[r2SCAN+U] Bi3MnO7 (Pm, no. 6): average volume per atom = 14 A^3/atom
[DFT (r2SCAN)] Sr3ZnPdO6 (R-3c, no. 167): average volume per atom = 13 A^3/atom
[DFT (r2SCAN)] Cu2SiSe3 (Cc, no. 9): average volume per atom = 21 A^3/atom
[r2SCAN+rVV10] CsCeS2 (R-3m, no. 166): average volume per atom = 32 A^3/atom
[DFT (r2SCAN)] Ga2Ti5N3 (R-3m, no. 166): average volume per atom = 12 A^3/atom
[r2SCAN+rVV10] ordered Ba0.5Sr0.5Te (R-3m, no. 166): average volume per atom = 40 A^3/atom
[DFT (r2SCAN)] RuSiP3O11 (R-3c, no. 167): average volume per atom = 12 A^3/atom
[DFT (r2SCAN)] Ba(SCN)2 (C2/c, no. 15): average volume per atom = 22 A^3/atom; vs measured: volume 21.29 Å³/atom (diffraction)
[DFT (r2SCAN)] Zr2CN (R-3m, no. 166): average volume per atom = 13 A^3/atom
[DFT (r2SCAN)] SrAlO(BO3) (Pccn, no. 56): average volume per atom = 13 A^3/atom
[DFT (r2SCAN)] Ba3Sc2O6 (I4/mmm, no. 139): average volume per atom = 17 A^3/atom
[DFT (r2SCAN)] LaGeSbO6 (P312, no. 149): average volume per atom = 13 A^3/atom
[DFT (r2SCAN)] Y2GeNbN5 (Cmc2_1, no. 36): average volume per atom = 12 A^3/atom
[DFT (r2SCAN)] Mg2ZrO4 (C2/m, no. 12): average volume per atom = 13 A^3/atom
[DFT (r2SCAN)] YB3O6 (Ibam, no. 72): average volume per atom = 10 A^3/atom
[DFT (r2SCAN)] Tl2BeF4 (Pnma, no. 62): average volume per atom = 16 A^3/atom; vs measured: volume 16.79 Å³/atom (200 K, diffraction)
[r2SCAN+rVV10] 2H-WS2 (P6_3/mmc, no. 194): average volume per atom = 18 A^3/atom; vs measured: volume 17.68 Å³/atom (diffraction)
[DFT (r2SCAN)] Ba3Ge6O9N4 (P3): average volume per atom = 16 A^3/atom
[DFT (r2SCAN)] HfGe(BO3)2 (R-3, no. 148): average volume per atom = 11 A^3/atom
[DFT (r2SCAN)] Hf3O3N2 (Cmcm, no. 63): average volume per atom = 14 A^3/atom
[DFT (r2SCAN)] MgCr2Se4 (Fd-3m): average volume per atom = 22 A^3/atom
[r2SCAN+rVV10] SnSe2 (R-3m, no. 166): average volume per atom = 27 A^3/atom; vs measured: SnSe2 (P-3m1): volume 25.73 Å³/atom (diffraction)
[r2SCAN+rVV10] Ba2CaP2 (P21/c): average volume per atom = 33 A^3/atom
[r2SCAN+rVV10] PbSO4 (Pnma, no. 62): average volume per atom = 14 A^3/atom